Calculated properties

1. BaSr2Zn3O6 [C2, No. 5]: r2SCAN (remark: without LO-TO splitting) highest phonon wavenumber at q = 0 (without LO–TO splitting) 642 1/cm
2. Ba5Bi2OS [P4/mmm, No. 123]: AK13 average electron effective mass 0.51 mₑ
3. AuNi2In [I-4m2, No. 119]: PET-OMat-S (machine-learned potential) bulk modulus 137 GPa
4. TiSiTaC3 [Imm2, No. 44]: LDA electronic density of states near the Fermi level (within about 0.2 eV) 0.272 states/eV per atom
5. ordered Mg2NBr0.5I0.5 [R-3m, No. 166]: r2SCAN+SOC average electron effective mass 0.20 mₑ
6. HfZrTaCu [I4/mmm, No. 139]: BEEF-vdW V/N 19.1 Å³ per atom
7. boron monoselenide [R-3m, No. 166], at 1 GPa: HSE06+D3(BJ) calculated minimum vertical band gap 3.876 eV
8. V3GeS8 [Immm, No. 71]: MACE-MPA-0 (machine-learned potential) ΔE_f -0.54 eV per atom
9. ScNiSn [F-43m]: r2SCAN+rVV10 V/N 19.0 Å³ per atom; vs lab value: ScNiSn (Pnma): volume = 18.03 Å³/atom (diffraction)
10. YAg2In [Fm-3m, No. 225]: LDA (VWN) electronic density of states near the Fermi level (within about 0.4 eV) 0.367 states/eV per atom
11. Sn3Te4 [R-3m]: rVV10 ΔE_f -0.23 eV per atom
12. Pd3PtIn4 [Pm]: PBEsol bulk modulus 127 GPa
13. Cu2Au [Immm, No. 71], fixed Pd2Au cell: rSCAN electronic density of states near the Fermi level (within about 0.2 eV) 0.295 states/eV per atom, mean Fermi velocity ⟨v_F⟩ 10.07 10⁵ m/s
14. Hf3Ta2NbC6 [P-3m1]: PET-OMAD-S (machine-learned potential) lowest Γ-point phonon frequency excluding acoustic modes (imaginary reported as negative) 73.50 1/cm
15. Si7C [Pmm2, No. 25]: HSE03 V/N 17.2 Å³ per atom
16. AgAl5 [Pmmm, No. 47]: EAM (force field) (remark: without LO-TO splitting) highest phonon wavenumber at q = 0 (without LO–TO splitting) 281 1/cm
17. InGaNAs [R3m], -3% biaxial strain in the (0001) plane: PBEsol calculated energy band gap 0.00 eV
18. calcium hexafluorotitanate [Fm-3m, No. 225]: HSE06 lattice constant a 8.255 Å, mass density 2.384 g/cm³, average nearest-neighbor distance 1.914 Å
19. Ir2PtCuAl4 [C222, No. 21]: HSE06 lowest Γ-point phonon frequency excluding acoustic modes (imaginary reported as negative) 85.26 1/cm
20. MgAg2PbSe4 [I-42m, No. 121]: PBEsol bulk modulus 50 GPa
21. In2S [P-3m1]: PET-OMAD-S (machine-learned potential) lowest Γ-point phonon frequency excluding acoustic modes (imaginary reported as negative) 85.42 1/cm
22. Ti2CSi [P63/mmc, No. 194], biaxial ε_∥ = +0.5%, (0001) plane: HISS calculated energy band gap 0.00 eV
23. MgCu4Sn [F-43m, No. 216]: rSCAN (remark: doubtful: it includes the strain energy of another functional's geometry) ΔE_f -0.12 eV per atom
24. defect chalcopyrite zinc aluminum selenide: evGW0@PBEsol calculated minimum vertical band gap 3.696 eV; vs lab value: band gap = 3.52 eV (13 K, optical energy gap)